We ran PBE0@PBE on GeSiN2O (Cm) and found that its calculated largest spacing between adjacent energy levels near the Fermi level is 5.748 eV and its calculated E_LUMO − E_HOMO is 5.748 eV. We ran PBE on the (110) face of AlNiMnSi (F-43m) (6.0 Å thick layer) (remark: doubtful) and found that its density of states N(E) averaged over approximately EF ± 0.2 eV is 0.550 states/eV per atom, its spin polarisation near the Fermi level is -11.24 % and its largest single-site spin moment (m_max) is 3.123 μ_B. We ran LDA on Hf2Mn (Fd-3m) and found that its density of states N(E) averaged over approximately EF ± 0.4 eV is 0.930 states/eV per atom. We ran PBE on the (10-11) face of corundum-type gallium oxide (4.2 Å thick layer) and found that its CBM depth below vacuum is 4.8 eV. Measurements on Ga2O3 (β) find an electron affinity of 4 eV (bulk). When Ta_{i}× in alpha-tantalum hemicarbide (P-3m1) (supercell size: 27 atoms, chemical potential limit: C-rich) is calculated with SCAN (remark: doubtful: it includes the strain energy of another functional's geometry), the defect formation energy is 10.0 eV. We ran PBE on ilmenite CdSnO3 (R-3) and found that its second-order elastic constant C44 is 26.69 GPa, its Hill-averaged Poisson ratio is 0.355, its vL (polycrystal) is 5.191 km/s, its polycrystalline shear wave velocity is 2.463 km/s and its Debye temperature from elastic constants is 345.5 K. Experiment gives CdSnO3 (perovskite structure, Pnma) a longitudinal speed of sound of 6.33 km/s (polycrystal) and a transverse speed of sound of 3.38 km/s (polycrystal). We ran r²SCAN on the (001) face of pyrite-type iron diselenide (8.6 Å thick layer) (remark: doubtful) and found that its CBM depth below vacuum is 4.4 eV. We ran SevenNet-0 (machine-learned potential) on F_{O} in ferroelectric sodium nitrite (site fraction 1/16) and found that its substitution energy is -0.4 eV. We ran PBEsol on the (100) face of PtPdGe2 (Pmn21) (7.3 Å thick layer) and found that its average nearest-neighbor distance is 2.463 Å, its film thickness (nucleus to nucleus) is 5.552 Å and its smallest interatomic separation is 2.431 Å. When the (11-20) face of B2NP (R3m) (8.7 Å thick layer) is calculated with revPBE, the CBM depth below vacuum is 4.5 eV. When Bi2Ti4O11 (bismuth tetratitanate) (C2/m) is calculated with HSEsol, the calculated largest spacing between adjacent energy levels near the Fermi level is 3.447 eV and the calculated E_LUMO − E_HOMO is 3.447 eV. Experimentally, Bi2Ti4O11 (monoclinic, C2/c) has an optical gap of 3.24 eV (powder, UV-Vis diffuse reflectance). We ran MACE-MPA-0 (machine-learned potential) on Sn_{Ti} (site 2 of 2) in Ti3LiS6 (P-3m1) (site fraction 1/9) (remark: doubtful: it includes the strain energy of another functional's geometry) and found that its substitution energy is 3.3 eV. When the (001) face of B19 IrW (9.7 Å thick layer) is calculated with PBEsol (remark: doubtful: it includes the strain energy of another functional's geometry), the surface energy is 2.9 J/m^2. When I_{S} (site 2 of 3) in Zn5S3Se2 (Cm) (site fraction 1/9) is calculated with r²SCAN (remark: doubtful: it includes the strain energy of another functional's geometry), the substitution energy is 2.8 eV. We ran PBEsol on V_{Sr}× in fluorite strontium fluoride (Fm-3m) (24 atoms per supercell) and found that its total magnetization of the cell is 2 μ_B and its largest single-site spin moment (m_max) is 0.143 μ_B. When Ta2O5 (tantalum pentoxide) (Pmmn) is calculated with PBEsol, the cell volume per atom is 14 Å^3/atom. In experiments on Ta2O5 (Pmmm), the volume is 12.73 Å³/atom (diffraction). We ran PBEsol on InAl2Ga3N6 (P1) and found that its density ρ is 5.480 g/cm³, its average nearest-neighbor distance is 1.924 Å, its cell length a is 5.568 Å, its b-axis length is 5.570 Å, its cell parameter along the c axis is 6.119 Å and its mean nearest-neighbour (NN) distance of gallium for a coordination number of 4 is 1.959 Å. When the (10-10) face of 2H delafossite AlAuO2 (12.7 Å thick layer) is calculated with PBE, the CBM depth below vacuum is 4.6 eV. When YScN2 (P4/mmm) is calculated with PET-OMat-S (machine-learned potential), the cell volume per atom is 13 Å^3/atom. When V_{O}× (site 1 of 4) in ZrGe3O8 (Pmmm) (36 atoms per supercell, pure elements as reference) is calculated with MACE-MPA-0+D3(BJ) (machine-learned potential), the defect formation energy is 4.2 eV. We ran MS2 on N_{C} (next to 1 Si and 3 Ti) in TiSiC2 (R3m) (site fraction 1/14) (remark: doubtful: the moment doesn't fit the electron count, so bands are partly filled on this k-mesh) and found that its total magnetization of the cell is 0.842 μ_B and its largest single-site spin moment (m_max) is 0.086 μ_B. When Y_{Hf} (site 1 of 2) in ZrHf3S8 (P-3m1) (site fraction 1/9) is calculated with PBE (remark: doubtful: it includes the strain energy of another functional's geometry), the substitution energy is 0.7 eV. We ran LDA on NiFe3B2 (Fmm2) and found that its density of states N(E) averaged over approximately EF ± 0.4 eV is 0.684 states/eV per atom, its spin polarisation near the Fermi level is -22.54 % and its largest single-site spin moment (m_max) is 2.155 μ_B. We ran LAK on the (010) face of CdSb (cadmium antimonide) (Pbca) (12.4 Å thick layer) (remark: doubtful: it includes the strain energy of another functional's geometry) and found that its surface energy is 0.4 J/m^2.